Computed values

Compound  Space group  System  Method  Remark  Result  observed
LuHO (lutetium oxyhydride)  P2₁/c, No. 14  -  r²SCAN  -  bulk modulus 100 GPa  -
BaCuBSe3  P21  -  HSE06  -  calculated least direct gap 3.07 eV; calculated band gap with spin-orbit coupling 2.95 eV; density 4.73 g/cm³; energy above competing phases 20 meV/atom  -
W2IrB2  Immm  -  r2SCAN+rVV10  -  energy of formation -0.33 eV/atom  -
Al2 Bi1 In1 Sb2  Imm2, No. 44  -  r2SCAN+rVV10  -  bulk modulus 50 GPa  -
Bi₂Ti₂O₇ (bismuth pyrotitanate)  P4₁2₁2, No. 92  -  r2SCANh  -  calculated band gap 3.65 eV  Bi2Ti2O7 (pyrochlore, Fd-3m): band gap 2.8 eV (approximate)
MgSc₂S₄ (magnesium scandium sulfide)  Fd3̄m, No. 227  -  r²SCAN  -  energy of formation -2.06 eV/atom  -
ilmenite-type magnesium metastannate  -  -  a fit to the RPA's screening (on r2SCAN's bands)  -  inverse range of the screening 1.44 Å⁻¹  -
BiPSe3  R3c  -  G₀W₀@r2SCAN (with r2SCAN's spin-orbit coupling added)  -  calculated least direct gap by G0W0 with spin-orbit coupling 1.05 eV; calculated excess of the least direct gap over the band gap by G0W0 with spin-orbit coupling 0.09 eV  -
ScTi2W2MoC6  P63/mmc  -  r²SCAN  -  energy of formation -0.56 eV/atom  -
Al1 Ca1 Lu1 Si2  Pnma, No. 62  -  r²SCAN  -  net moment 0.00 μB/atom  -
Mg2IrAg  F-43m  -  r²SCAN  -  net moment 0.00 μB/atom  -
HoCrO₃ (holmium chromite)  Pnma, No. 62  -  PBEsol+U  -  electronic permittivity 5.45; lowest optical vibration at Γ 85 cm⁻¹; highest vibration at Γ, with the longitudinal shift 704 cm⁻¹; lowest polar vibration 120 cm⁻¹; static birefringence 0.26  -
Li2CrO3  Fddd  -  r2SCAN+U  -  density 3.88 g/cm³  -
Ge1 Ir1 Se1  Pca2₁, No. 29  -  r2SCAN+rVV10  -  bulk modulus 157 GPa  -
CdI2-type silicon disulfide  P3̄m1, No. 164  -  ensemble Monte Carlo (on r2SCAN's valleys corrected by HSE06)  still rising where the simulation ends  maximum drift velocity of electrons 1.58 10⁷ cm/s  -
C1 Hf2 N3 Ta2  R3̄m, No. 166  (011̄5) facet  r²SCAN  -  work function 3.36 eV  -
F6 K5 Mn1 Nb1 O5 Zr1  P4̄2₁m, No. 113  -  PBEsol+U  -  static permittivity 38.2  -
Hg1 Se3 Si1  C222₁, No. 20  -  r²SCAN  -  net moment 0.00 μB/atom  -
Mo16 S31  R3m, No. 160  -  a fit to the RPA's screening (on r2SCAN's bands)  -  inverse range of the screening 1.36 Å⁻¹  -
Ce1 Hf7 O16  P1̄, No. 2  -  r²SCAN  -  shear modulus 85 GPa; Young's modulus 224 GPa  -
CuAu-ordered Ga₀.₅Al₀.₅N  -  temperature: 300, grain: 20  Boltzmann equation in PET-MAD, on a structure that the potential relaxed and DFT didn't  -  mean lattice thermal conductivity in grains of 20 nm at 300 K by the Boltzmann equation in a learned potential 18.04 W/(m K)  -
Cd1 Te2  Pa3̄, No. 205  -  HSE06  -  calculated band gap 1.07 eV  Cd1 Te2 (Pa-3): band gap 1.08 eV (film, indirect gap)
Ga4AsN5  Pm  no spin  r2SCAN+rVV10  -  energy of formation -0.47 eV/atom  -
Hf2 Mg3 N4  R3̄m, No. 166  -  r²SCAN  -  bulk modulus 149 GPa  -